Computed values

crystal	symmetry	case	theory	remark	volume [Å³ per atom]	experimental value
LiLuC₂O₆	R3̄	-	OFR2	-	10.3	-
Ba₃Sb₂ (tribarium diantimonide)	P3̄m1	-	rev-vdW-DF2	-	45.5	-
AuNCO	Cmcm	-	rVV10	-	15.8	-
Cs2NaLiSe2	P-4m2	-	DFT (LDA)	-	29.1	-
Mg₂Cd₄SeTe₅	P3m1	-	PET-OMat-S (machine-learned potential)	-	34.6	-
CaMgLaAg	F4̄3m	-	DFT (r2SCAN)	-	28.5	-
Hg₃Sb₂AsP₃	Cm	-	rVV10	-	28.4	-
Sn₆Se₂Te₃S	C2	-	DFT (r2SCAN)	doubtful: the cells may differ in a second way, such as a distortion that only some of them made, so their differences needn't come from the stated change	30.2	-
PtAuAg₂	P4mm	-	MS0	-	16.2	-
SrCd₂Sn₂	I4/mmm	-	MACE-MPA-0 (machine-learned potential)	-	28.9	-
ordered In₀.₇₅Al₀.₂₅Sb	R3m	-	DFT-PBEsol	-	33.2	-
IrPt2Al2	C2/m	-	AM05	-	15.0	-
SnSi4GeC4	Cm	-	PET-OMat-S (machine-learned potential)	-	13.3	-
NbW₃	Immm	6 GPa	SevenNet-0 (machine-learned potential)	-	16.3	-
CdHg₃Zn₂Se₆	P3m1	-	PET-MAD-S 1.6 (machine-learned potential)	-	27.2	-
Ti₂CoIr₂CuGa₂	P4̄m2	-	DFT (r2SCAN)	-	13.8	-
Sc₂SiSe	R3̄m	-	DFT (LDA)	-	19.2	-
LiCa₂AgI₆	R3	-	DFT (r2SCAN)	-	36.3	-
zinc-blende indium phosphide	-	[110] axis strained uniaxially by +0.8%	PET-MAD-S 1.6 (machine-learned potential)	-	25.8	unstrained InP (F-43m): volume 25.03 Å³/atom (diffraction)
SrNiSeO6	P312	at 6 GPa	DFT-PBEsol	-	11.7	-
Mg₄P₆As₁₂S	I4̄3m	-	MS1	-	26.1	-
MgTa₂Zr	P4mm	-	DFT-PBEsol	-	19.4	-
D03 Cu₃Al	-	(111) biaxial strain, ε = -1%	DFT (LDA)	-	11.3	-
Sc₂Zr₂FeRuCo₂	I4mm	(001) biaxial strain, ε = +2.4%	DFT-PBEsol	-	15.9	-
Co₃Ag₃O₄	R3̄m	-	DFT-PBEsol	not the ground state; doubtful	13.7	-
LuCuSi	P6₃mc	(0001) biaxial strain, ε = +2%	DFT (r2SCAN)	-	17.3	unstrained LuCuSi (P63/mmc): volume 17.33 Å³/atom (diffraction)
SrFeRhP2	I-4m2	-	vdW-DF3-opt2	-	17.3	-
pyrochlore-type scandium disilicate	-	(111) biaxial strain, ε = -1%	r²SCAN+D3(BJ)-ATM	-	8.9	unstrained Sc2Si2O7 (C2/m): volume 11.47 Å³/atom (diffraction)
CaMgGe	P4/nmm	-	r²SCAN-L	-	23.2	-
Pb₆S₅	C2/m	-	HISS	-	27.5	-
TiRhCoZn	F4̄3m	20 GPa	DFT-PBEsol	-	11.8	-
CsAg₂F₃	Immm	-	hybrid DFT (HSE06)	-	19.9	-